compound	space group	system	measured	method	remark	result
HfV3N4	P4/mmm, #123	-	-	rSCAN	doubtful: it includes the strain energy of another functional's geometry	energy of formation -1.35 eV/atom
LiGaO2	P4/mmm, #123	uniaxial strain ∥ [001]: +1.6%, transverse dimensions constant	-	LAK	-	hole mass (harmonic mean over directions) 1.281 m_e; energy relative to the unstrained cell 3.063 meV/atom; uniaxial stress, positive in tension 8.805 GPa
HfSnSi2O8	I-4m2	+2% biaxial strain in the (110) plane	-	SevenNet-l3i5 (machine-learned potential)	-	energy relative to the unstrained cell 8.075 meV/atom; mean in-plane stress, positive in tension 5.812 GPa
BaSrSb4O12	P2/m, #10	-	-	vdW-DF2	-	mean electron mass 0.40 m_e
HfSiC2	P63mc	+0.5% biaxial strain in the (0001) plane	-	DFT-LDA	-	calculated band gap 0.95 eV
WMoS4	-	sheet, +1% biaxial strain in its plane	-	DFT (PBE)	-	mean distance to the nearest neighbour 2.421 Å; height between the outermost atoms 3.114 Å; shortest distance from S to its first shell of neighbours 2.417 Å; longest distance from S to its first shell of neighbours 2.430 Å
GaAl2AsSb2	Imm2, #44	at 3 gigapascals	-	DFT (PBEsol)	-	lowest optical phonon at the zone centre (negative if imaginary) 54.58 cm⁻¹
KLaRu2O6	P4/mmm, #123	+2.4% uniaxial deformation along [001]	-	DFT (PBE)	-	calculated band gap 0.00 eV
TaNbSe5	I4mm, #107	-	-	DFT (PBE)	-	density 3.952 g/cm³; mean distance to the nearest neighbour 2.451 Å; lattice constant a 6.842 Å; lattice constant c 12.00 Å; mean distance from the Se site to its 2 nearest neighbours 2.474 Å
laurite (RuS2)	-	-	smallest direct gap = 1.85 eV	GW (G₀W₀@PBEsol)	-	calculated smallest direct gap 0.885 eV
CoMnP	P-62m, #189	-0.75% uniaxial deformation along [1-100]	-	DFT (PBEsol)	-	mean transverse strain 0.228 %
MgZnO2	P3m1, #156	-	-	DFT (PBEsol)	-	hole mass (harmonic mean over directions) 0.800 m_e
TmN	Fm-3m, #225	-	-	DFT (PBEsol)	not the ground state	density of states within about 0.2 eV of the Fermi level 3.868 states/eV per atom; mean Fermi velocity 0.675 10⁵ m/s; spin polarisation near the Fermi level -92.53 %; largest spin moment on one atom 1.708 μB
LiSbTe2	R-3m, #166	-	-	DFT (PBEsol)	-	hole mass (harmonic mean over directions) 0.581 m_e; shear modulus (Hill average) 23.59 GPa; Young's modulus (Hill average) 58.57 GPa; elastic constant C11 72.83 GPa; elastic constant C12 19.21 GPa
WP2	Cmc21	-	density = 9.17 g/cm³ (MoP2 type), a = 3.165, b = 11.16, c = 4.973 Å (diffraction, on the paper's own axes)	r2SCAN meta-GGA	-	density 9.200 g/cm³; mean distance to the nearest neighbour 2.267 Å; lattice constant a 3.184 Å; lattice constant b 11.17 Å; lattice constant c 4.990 Å; shortest distance from W to another atom 2.485 Å
VGa3	Pm-3n, #223	at 20 gigapascals	-	DFT (PBEsol)	not the ground state; doubtful	lattice constant a 4.752 Å; mean distance to the nearest neighbour 2.446 Å; shortest distance from Ga to its first shell of neighbours 2.376 Å; longest distance from Ga to its first shell of neighbours 2.910 Å; change in volume -14.39 %
simple cubic Ge	Pm-3m	-	Ge (Fd-3m): shear modulus = 54.5 GPa (isotropic aggregate from single-crystal elastic data), Young's modulus = 141 GPa (orientation average)	MACE-MPA-0 (machine-learned potential)	-	shear modulus (Hill average) 27.48 GPa; Young's modulus (Hill average) 71.99 GPa; elastic constant C11 150.3 GPa; elastic constant C12 19.48 GPa; elastic constant C44 13.99 GPa
SbI3Cl8	P-1, #2	-	-	HSE06@PBE	-	calculated band gap 1.81 eV
Ge3Si5C4	P3m1, #156	at 1.5 gigapascals	-	DFT (PBE)	-	volume 14.7 Å³/atom
LiNbO3	Amm2, #38	-	LiNbO3 (R3c): optical gap = 3.9 eV (single crystal)	PBE0	-	calculated band gap 4.58 eV
ZnPdO2	Pmna	-2% biaxial strain in the (010) plane	-	DFT (PBE)	-	hole mass (harmonic mean over directions) 1.238 m_e; energy relative to the unstrained cell 5.616 meV/atom; mean in-plane stress, positive in tension -3.504 GPa
InGaS2	-	nanosheet, +3% in-plane uniaxial strain perpendicular to the shortest lattice vector	-	DFT (PBE)	doubtful	ionization energy 6.03 eV
MnSe	R-3m, #166	biaxially strained by +2% in the (11-20) plane	unstrained MnSe (P63mc): volume = 24.70 Å³/atom (diffraction)	r2SCAN meta-GGA	-	volume 20.5 Å³/atom
HfSn3O8	Cmmm, #65	at 4.5 gigapascals	-	DFT (PBEsol)	-	hole mass (harmonic mean over directions) 0.987 m_e